Simulation summary

According to PBEsol+SOC, cubic Co8N (111) (Fm-3m) (4.1 Å thin film) has a net magnetic moment of 1.30 μB per atom.
At the DFT-HSE06 level, rhombohedral Mo4CoGaSe2S6 (R3m) shows a net magnetic moment of 0.14 μB per atom.
According to DFT-r2SCAN, rhombohedral Rh4Co (11-20) (R-3m) (6.6 Å thin film) has a net magnetic moment of 0.87 μB per atom.
At the DFT (LDA) level, triclinic FeN4 (P-1) shows a net magnetic moment of 0.02 μB per atom.
According to mTASK, a 2D sheet of trigonal MnS2O6F2 (P-3) (2 monolayers) has a net magnetic moment of 0.45 μB per atom.
According to HISS, the (11-20) surface of hexagonal Gd2O3 (P-3m1) (7.4 Å film) has a net magnetic moment of 2.80 μB per atom.
According to DFT-r2SCAN, Rb2LiMnH6 (P-3m1) has a net magnetic moment of 0.20 μB per atom.
At the DFT (LDA) level, the (111) surface of Co (Fm-3m) (6.0 Å film) shows a net magnetic moment of 1.65 μB per atom.
At the DFT-HSE06 level, monoclinic MnGa2O4 (110) (C2/m) (14.3 Å thin film) (remark: not the ground state) shows a net magnetic moment of 0.71 μB per atom.
According to DFT-PBEsol, hexagonal RbNiBr3 (11-20) (P63/mmc) (10.9 Å thin film) (remark: not the ground state) has a net magnetic moment of 0.40 μB per atom.
At the HSE12s level, orthorhombic MnFeGe (010) (Pmmn) (3.8 Å thin film) shows a net magnetic moment of 2.50 μB per atom.
At the DFT-PBEsol level, triclinic MgLa2FeSeS5 (P1) shows a net magnetic moment of 0.16 μB per atom.
At the HISS level, the (11-20) surface of RuNi (P3m1) (5.3 Å film) shows a net magnetic moment of 1.28 μB per atom.
At the HSE12 level, tetragonal GdCuGa3 (100) (I4mm) (8.2 Å thin film) shows a net magnetic moment of 1.42 μB per atom.
According to DFT-PBEsol, a slab model of the (100) surface of Sc2ZrIn (thickness ≈ 13 Å, indexed as {110} in the underlying tetragonal cell, Er substituted for the outermost Sc) (remark: doubtful) has a net magnetic moment of 0.24 μB per atom.
According to TASK, a 2D sheet of hexagonal NiCl2 (P63mc) (1 monolayer) has a net magnetic moment of 0.67 μB per atom.
At the r2SCAN+rVV10 level, the (001) surface of Pt6Ni5P (Immm) (11.5 Å film) shows a net magnetic moment of 0.48 μB per atom.
At the EV93 level, tetragonal VPd5Cu4 (101) (P4/mmm) (11.8 Å thin film) shows a net magnetic moment of 0.15 μB per atom.
At the rVV10 level, CoTeMoO6 (P21212) (remark: not the ground state) shows a net magnetic moment of 0.33 μB per atom.
At the DFT-PBEsol level, orthorhombic SrRuO3 (Imma) shows a net magnetic moment of 0.35 μB per atom. Experiment gives SrRuO3 (orthorhombic distorted perovskite (GdFeO3 type), Pnma) a saturation moment per atom of 0.28 μB (high-field magnetization).
According to r2SCAN+rVV10, the (110) surface of TaMn2Ge (Fm-3m) (10.4 Å film) has a net magnetic moment of 1.36 μB per atom.
According to BLYP, the (001) surface of Ir8Rh2Co (C2/m) (11.6 Å film) has a net magnetic moment of 0.16 μB per atom.
At the DFT-HSE06 level, monoclinic VNbO4 (110) (C2/c) (8.8 Å thin film) shows a net magnetic moment of 0.33 μB per atom.
According to DFT-PBEsol, MnRh5Cu2 (I4/mmm) has a net magnetic moment of 0.23 μB per atom.
According to PBEsol+SOC, tetragonal LiUN2 (001) (I41/amd) (11.0 Å thin film) (remark: doubtful) has a net magnetic moment of 0.14 μB per atom.
According to EV93, a slab model of the (10-10) surface of Mn2AlO6 (approximately 8 Å thick, indexed in the ordered unit cell, with Cr on the outermost Mn sites) has a net magnetic moment of 0.22 μB per atom.
According to DFT-HSE06, rhombohedral MnFe2Ni2 (0001) (R-3m) (4.0 Å thin film) (remark: doubtful: the cells may be in different spin or electronic states, so their differences needn't come from the stated change) has a net magnetic moment of 2.54 μB per atom.
At the DFT-PBEsol level, orthorhombic BaEr2NiO5 (100) (Immm) (3.7 Å thin film) shows a net magnetic moment of 0.88 μB per atom.
According to DFT-HSE06, tetragonal CoPtNi2Al4 (110) (P4mm) (10.2 Å thin film) has a net magnetic moment of 0.19 μB per atom.
According to HISS, tetragonal Ba2TbNbO6 (100) (I4/m) (5.9 Å thin film) has a net magnetic moment of 0.60 μB per atom.
At the DFT-PBEsol level, the (001) facet of westerveldite (FeAs) (11.8 Å thin film) (remark: not the ground state) shows a net magnetic moment of 0.42 μB per atom.
According to DFT-PBEsol, TiMnO4 (P2/c) (remark: not the ground state) has a net magnetic moment of 0.50 μB per atom.